HSE gives CsRbO (P2/m, no. 10) a computed energy band gap of 1.71 eV.
HSE predicts that VMoO5 (P4/nmm, no. 129) has a computed energy band gap of 3.31 eV. In experiments on VMoO5 (P4/n), the band gap is 1.6 eV (photoacoustic spectroscopy).
HSE gives CsCaAlF6 (F-43m, no. 216) a computed energy band gap of 9.43 eV.
r²SCAN gives RbRuF6 (R-3m, no. 166) a computed energy band gap of 2.28 eV.
HSE gives CaAl2ThO6 (Pmc21, no. 26) a computed energy band gap of 6.52 eV.
HSE gives AgBiS2 (Fd-3m, no. 227) a computed energy band gap of 1.45 eV. Experimentally, AgBiS2 (phase not stated) has a band gap of 0.9 eV (reflectivity).
r²SCAN+rVV10 predicts that Ba3SnS4 (R3m, no. 160) has a computed energy band gap of 1.65 eV.
DD-RSH-CAM with spin-orbit coupling gives Cs2Se (I4/mmm, no. 139) a computed energy band gap of 2.77 eV.
r²SCAN predicts that Mo6Co6C (Fd-3m, no. 227) has a computed energy band gap of 0.00 eV.
r²SCAN gives Li3V5O8 (R-3m, no. 166) a computed energy band gap of 0.00 eV.
GGA-PBE gives MnO (P42/mnm, no. 136) a computed energy band gap of 0.25 eV. As measured, MnO (Fm-3m) has a band gap of 3.6 eV.
HSE gives Cu3TeSe3Cl (R3m, no. 160) a computed energy band gap of 1.29 eV.
r²SCAN predicts that Sr2CmTaO6 (P21) has a computed energy band gap of 4.14 eV.
HSE predicts that NaO3 (Imm2, no. 44) has a computed energy band gap of 3.30 eV.
HSE gives BiMg2O2(AsO4) (Cmcm, no. 63) a computed energy band gap of 4.85 eV.
r²SCAN+rVV10 predicts that Cd3AsAt3 (Pmm2, no. 25) has a computed energy band gap of 0.99 eV.
HSE gives Be2AlF7 (P-4m2, no. 115) a computed energy band gap of 10.48 eV.
HSE predicts that Y3CuGeSe7 (P63, no. 173) has a computed energy band gap of 2.12 eV.
GW (G₀W₀@HSE06) predicts that K3Ba(C2)(CN)3 (Amm2) has a computed energy band gap of 5.67 eV.
HSE gives vacancy-ordered double perovskite Rb2TiBr6 a computed energy band gap of 2.60 eV.
DD-r²SCANH with spin-orbit coupling gives KCuTe (P63/mmc, no. 194) a computed energy band gap of 1.92 eV.
HSE gives K2O (I41/amd) a computed energy band gap of 1.46 eV.
DD-r²SCANH with spin-orbit coupling gives KNbS2 (P63/mmc, no. 194) a computed energy band gap of 1.54 eV.
r²SCAN+D4 predicts that Lu(OH)2Cl (P21/m, no. 11) has a computed energy band gap of 5.36 eV.